mBJ run on monoclinic ordered Ge0.5Si2.5N4 (#6) finished: calculated width of the largest electronic gap close to EF = 5.526 eV, calculated energy gap between occupied and unoccupied states = 5.526 eV
PBE run on zircon-type lutetium orthophosphate, yttrium incorporated on the lutetium sublattice, 1 in 6 finished: calculated width of the largest electronic gap close to EF = 5.746 eV, calculated energy gap between occupied and unoccupied states = 5.746 eV; vs experimental value: undoped LuPO4 (I41/amd): optical gap = 8.6 eV (host exciton creation energy)
TPSS run on B3 beryllium selenide finished: calculated width of the largest electronic gap close to EF = 2.723 eV, calculated energy gap between occupied and unoccupied states = 2.723 eV; vs experimental value: band gap = 4.3 eV (adamantine, 300 K)
HSE06 run on hexagonal chromium diselenide (#194), under +1% of biaxial strain in the (0001) plane finished: calculated width of the largest electronic gap close to EF = 0.961 eV, calculated energy gap between occupied and unoccupied states = 0.961 eV; vs experimental value: CrSe2 (1H (trigonal prismatic) monolayer, P63/mmc): band gap = 0.75 eV (monolayer, film, nanostructure, scanning tunneling spectroscopy)
PBEsol run on Sc6InN7 (R-3m), neutral Sc vacancy (site 1 of 3), 42-atom cell (remark: doubtful: the moment doesn't fit the electron count, so bands are partly filled on this k-mesh) finished: calculated width of the largest electronic gap close to EF = 0.528 eV, calculated energy gap between occupied and unoccupied states = 0.000 eV
PBE0 run on CuAu-ordered copper indium sulfide finished: calculated width of the largest electronic gap close to EF = 1.766 eV, calculated energy gap between occupied and unoccupied states = 1.766 eV; vs experimental value: CuInS2 (chalcopyrite): band gap = 1.5 eV (direct, rounded value)
PBEsol run on rhombohedral CdCs2Se2O6 (#166) finished: calculated width of the largest electronic gap close to EF = 3.743 eV, calculated energy gap between occupied and unoccupied states = 3.743 eV
PBEsol run on orthorhombic ordered Ga0.75Al0.25P (#25), silicon incorporated on the gallium sublattice (site 2 of 2), 1 in 12 finished: calculated width of the largest electronic gap close to EF = 1.399 eV, calculated energy gap between occupied and unoccupied states = 0.000 eV